Calculations on CdSe [Fm-3m] (-0.75% uniaxial strain along [001]) with HSE06 hybrid DFT (remark: doubtful) yield a theoretical minimum vertical band gap of 1.799 eV. As measured, unstrained CdSe (P63mc) has a band gap of 1.8 eV (0 K).
Calculations on triclinic C14H4S12 [P-1] (pressure: 2 GPa) with r2SCAN+rVV10 yield a theoretical minimum vertical band gap of 0.913 eV.
Calculations on hexagonal Al3Cu2PtSc3 [P-62m] with vdW-DF (remark: doubtful: it includes the strain energy of another functional's geometry) yield an E_form of -0.68 eV/atom.
Calculations on rhombohedral Al3O12Sc3W [R3] with MN12-SX yield a theoretical minimum vertical band gap of 5.344 eV.
With rVV10, we obtain for triclinic C10H8ClNO2S [P-1] (remark: doubtful) a me* of 3.07 m0.
Calculations on trigonal Fe2In3 [P-3m1] with DFT-LDA yield a bulk modulus of 103 GPa.
With r2SCAN meta-GGA, we obtain for AlC2Mo3 MAX phase a V/N of 12.4 Å³ per atom.
With RPA@r2SCAN, we obtain for hexagonal KO2Ta [P6_3/mmc] (remark: doubtful: it includes the strain energy of another functional's geometry) an E_form of -2.27 eV/atom.
Calculations on trigonal Cu3In5Ni2 [P3m1] with GGA-PBEsol yield a V/N of 17.4 Å³ per atom.
Calculations on CsK2Cr3Te6 [C2/m] (no spin) with r2SCAN meta-GGA yield an energy relative to the FM-initialized state of 2259 meV per Cr atom.
With HISS, we obtain for monoclinic ReS4Sn [C2/m] (pressure: 6 GPa) a total magnetic moment per atom of 0.26 Bohr magnetons per atom.
With GGA-PBEsol, we obtain for B2 CuPd [Pm-3m] a V/N of 13.0 Å³ per atom. In experiments on CuPd (Pm-3m), the volume is 13.34 Å³/atom (diffraction).
With vdW-DF3-opt1, we obtain for tetragonal Ag5Mg4Zr [P4/mmm] ((110)-plane biaxial strain: +0.5%) a density of states within about 0.2 eV of the Fermi energy of 0.486 states/eV per atom.
With PET-OMat-S (machine-learned potential), we obtain for orthorhombic CoFe5Pt6 [Cmmm] a V/N of 13.9 Å³ per atom.
With DFT-LDA, we obtain for monoclinic Ag9Cu3Sn4 [Pm] ((010)-plane biaxial strain: -4.5%, cell clamped out of plane) a density of states within about 0.4 eV of the Fermi energy of 0.234 states/eV per atom.
Calculations on TlTe [I4/mcm] (on the lattice of TlSe) with r2SCAN meta-GGA yield a lowest zone-center optical phonon frequency (negative if imaginary) of 26.64 1/cm.
Calculations on coesite (silicon(IV) oxide) (uniaxial [001] strain of -2.4%) with BKS (force field) yield a V/N of 11.4 Å³ per atom. In experiments on unstrained SiO2 (C2/c), the volume is 11.45 Å³/atom (diffraction).
With GGA-PBEsol, we obtain for tetragonal O8SnSr4W [P4/mmm] (uniaxial [100] strain of +3%) a theoretical Eg of 0.00 eV.
With EAM (force field), we obtain for TiPdNiAl [P-6m2] (+2% biaxial strain in the (10-10) plane, other dimensions held) an energy relative to the unstrained structure of 8.193 meV per atom and a half-trace of the in-plane stress tensor (compression negative) of 3.878 GPa.
Calculations on tetragonal Fe3Ni2 [P4/mmm] with PBEsol+DMFT yield a largest long-lived d-shell local moment in the paramagnetic state of 2.023 Bohr magnetons and a largest unscreened (instantaneous) d-shell local moment of 2.477 Bohr magnetons.
Calculations on rhombohedral AgC2N2Rb [R-3m] with r2SCAN meta-GGA yield an E_form of -0.08 eV/atom.
Calculations on tetragonal Ge2RuTa2 [P4/mbm] with HSE06 hybrid DFT yield an E_form of -0.36 eV/atom.
With r2SCAN meta-GGA, we obtain for rhombohedral CsS2Tm [R-3m] ((0001)-plane biaxial strain: +2%, cell clamped out of plane) a maximum site-projected spin moment of 1.827 Bohr magnetons.
With DFT-LDA, we obtain for tetragonal GaNi5P [P4/mmm] ((100)-plane biaxial strain: +1%) a density of states within about 0.2 eV of the Fermi energy of 0.174 states/eV per atom, an energy relative to the unstrained structure of 2.266 meV per atom and a half-trace of the in-plane stress tensor (compression negative) of 3.229 GPa.